compound; symmetry; case; method; remark; result; lab value
monoclinic Pd4Te3SeBr8; Cm, monoclinic; -; HSE06+D3(BJ); -; calculated direct gap Eg,dir 1.328 eV; -
rhombohedral Sc4PtZnAlGa; R3m, rhombohedral; -; GGA-PBEsol; -; ΔHf -0.68 eV/atom; -
YPd5Al2; I4/mmm; at 5 GPa; GGA-PBEsol; -; V/N 15.0 Å^3/atom; -
tetragonal intermetallic NbRu5CoAl5; I-4m2, tetragonal; at 9 GPa; PET-MAD-S 1.6 (machine-learned potential); -; V/N 12.9 Å^3/atom; -
trigonal niobium chromium aluminum carbide NbCr3Al2C2; P3m1, trigonal; -2% biaxial strain in the (0001) plane; r2SCAN meta-GGA; -; "strain energy 11.97 meV per atom; average in-plane normal stress (+ tensile, − compressive) -8.316 GPa"; -
triclinic C20F14N4; P-1, triclinic; at 3 GPa; r²SCAN+D3(BJ); doubtful; electron effective mass 4.19 m0; -
orthorhombic cesium magnesium cadmium arsenide CsMg2Cd2As3; Pmmm, orthorhombic; -; r2SCAN meta-GGA; -; ΔHf -0.61 eV/atom; -
cubic intermetallic Li2RhGa; F-43m, cubic; +2.4% biaxial strain in the (001) plane; r2SCAN meta-GGA; -; V/N 13.5 Å^3/atom; unstrained Li2RhGa (F-43m): volume = 13.72 Å³/atom (diffraction)
cubic lithium disulfide; Fm-3m, cubic; -; RPA@r²SCAN; -; ΔHf -0.67 eV/atom; -
monoclinic Ge3Se4; C2/m, monoclinic; -; rev-vdW-DF2; -; density of states within about 0.2 eV of the Fermi energy 0.372 states/eV per atom; -
tetragonal strontium copper oxide SrCu2O2; I41/amd, tetragonal; -; HSE06 hybrid DFT; -; V/N 14.9 Å^3/atom; -
tetragonal BaMn2As2O; P4/mmm, tetragonal; spins parallel; GGA-PBEsol; -; net magnetization 1.07 μ_B/atom; -
C7H6N2; P21; at 0.5 GPa; SCAN+rVV10; -; electron effective mass 2.84 m0; -
cubic carbon disulfide; Pa-3, cubic; +0.8% biaxial strain in the (001) plane; HSE06+D3; -; "calculated direct gap Eg,dir 4.490 eV; strain energy -0.009 meV per atom; average in-plane normal stress (+ tensile, − compressive) 0.045 GPa"; -
trigonal Ti3S4Te2; P-3m1, trigonal; -0.75% biaxial strain in the (0001) plane; rev-vdW-DF2; -; "density of states within about 0.2 eV of the Fermi energy 0.420 states/eV per atom; strain energy 1.206 meV per atom; average in-plane normal stress (+ tensile, − compressive) -1.085 GPa"; -
K2NiF4-type calcium orthogermanate; -; -; r2SCAN meta-GGA; -; V/N 11.7 Å^3/atom; Ca2GeO4 (Pnma): volume = 14.46 Å³/atom (295 K, diffraction)
Sr2VGeO6; Fm-3m; -; MVS; -; net magnetization 0.10 μ_B/atom; -
rhombohedral Na2ZrSeO6; R-3, rhombohedral; -; GGA-PBEsol; doubtful; "modulus of rigidity (Hill average) 80.00 GPa; C44 68.48 GPa; νH 0.273; longitudinal acoustic velocity (polycrystalline average) 7.403 km s⁻¹; polycrystalline transverse sound velocity 4.140 km s⁻¹; elastic Debye temperature θD 615.0 K"; -
tetragonal intermetallic Ti5Co3; P4/mmm, tetragonal; at 12 GPa; r2SCAN meta-GGA; -; net magnetization 0.23 μ_B/atom; -
rhombohedral manganese aluminum lead oxide MnAl2PbO6; R3, rhombohedral; -; HSE06 hybrid DFT; not the ground state; calculated band gap 1.94 eV; -
TaS3; Cmcm; -; HSE06+D3(BJ); -; density of states within about 0.2 eV of the Fermi energy 0.199 states/eV per atom; -
Ti2SnMoS8; Pmm2; on the lattice of Ti2VMoS8; r²SCAN+rVV10; doubtful; Im(ñ) at 589 nm 1.383; -
rhombohedral intermetallic CoPd3Pt3; R3m, rhombohedral; no spin; GGA-PBEsol; -; V/N 14.2 Å^3/atom; -
Ag3AuIn8; Ibam; -; HSE06 hybrid DFT; doubtful: it includes the strain energy of another functional's geometry; total energy with respect to the P422-ordered phase -1.157 meV per atom; -